AgCuBeSiTe4 (space group P2) by HSE06+D3 -> volume 25.2 Å³ per atom
Ti4Au2SiC2 (space group R3m) by DFT-r2SCAN -> volume 13.9 Å³ per atom
AlGeAsO6 (space group P42nm) by r²SCAN+rVV10 -> volume 9.0 Å³ per atom
TiAuHg2 (space group P4/nmm) by DFT-r2SCAN -> volume 20.3 Å³ per atom
AgMn14S14I (space group I-4) by DFT-HSE06 -> volume 22.9 Å³ per atom
Ag (space group C2/m) by r²SCAN+rVV10 -> volume 18.4 Å³ per atom [experimental value: Ag (Fm-3m): volume 16.87 Å³/atom (diffraction)]
RbZr4Cl5 (space group P2/c) by r²SCAN+rVV10 -> volume 25.0 Å³ per atom
Sr2Ir6TlGe2Si2As2 (space group I4/mmm) by DFT-r2SCAN -> volume 19.6 Å³ per atom
Pd3Cu2 (space group R-3m) by DFT-r2SCAN -> volume 13.7 Å³ per atom
MgGaS2Cl (space group P-3m1) by DFT-r2SCAN -> volume 21.9 Å³ per atom
BaSrLuSi2O2S4F3 (space group P-4m2) by DFT-r2SCAN -> volume 21.6 Å³ per atom
ScFe6In2Sn4 (space group P6/mmm) by DFT-r2SCAN -> volume 17.1 Å³ per atom
Al7IrW12O48 (space group P1) by DFT-r2SCAN -> volume 15.6 Å³ per atom
Y6PtCl10 (space group P-1) by r²SCAN+rVV10 -> volume 27.3 Å³ per atom
Ag3CuAl4Si4S16 (space group P-4) by DFT-HSE06 -> volume 21.8 Å³ per atom
AgRu2S2Cl (space group I4/mmm) by DFT-r2SCAN -> volume 19.6 Å³ per atom
K2MgS2 (space group Ibam) by DFT-HSE06 -> volume 27.8 Å³ per atom
KBaSnTaO6 (space group F-43m) by DFT-HSE06 -> volume 13.3 Å³ per atom
LiSb3O8 (space group P21/c) by DFT-r2SCAN -> volume 11.3 Å³ per atom [experimental value: volume 11.20 Å³/atom (diffraction)]
double perovskite Ba2CdWO6 by DFT-r2SCAN -> volume 14.6 Å³ per atom
CaIr2Ge2 (space group I4/mmm) by DFT-r2SCAN -> volume 17.9 Å³ per atom
Sr2Ru2O7 (space group Cmc21) by DFT-r2SCAN -> volume 12.9 Å³ per atom
Li4CaMg2Si2N6 (space group P-1) by HSEsol -> volume 10.3 Å³ per atom
behierite (TaBO4) by r²SCANh -> volume 8.8 Å³ per atom [experimental value: volume 8.82 Å³/atom (diffraction)]
K2In(HF2)S2 (space group C2221) by r²SCAN+rVV10 -> volume 19.1 Å³ per atom
NdRuSiF (space group P4/nmm) by DFT-r2SCAN -> volume 17.1 Å³ per atom
Nb2Mo2MnBeAlSi (space group Ima2) by DFT-r2SCAN -> volume 14.4 Å³ per atom
IrSiS (space group P21/c) by r²SCAN+rVV10 -> volume 15.8 Å³ per atom
HfCu2 (space group I4/mmm) by DFT-r2SCAN -> volume 14.8 Å³ per atom
CsSc16Hf6Te36 (space group R3) by r²SCAN+rVV10 -> volume 30.7 Å³ per atom
Ta11TcGe24 (space group C222) by DFT-PBEsol -> volume 15.7 Å³ per atom
Ni5Sb4O15 (space group P-3) by DFT-HSE06 -> volume 10.6 Å³ per atom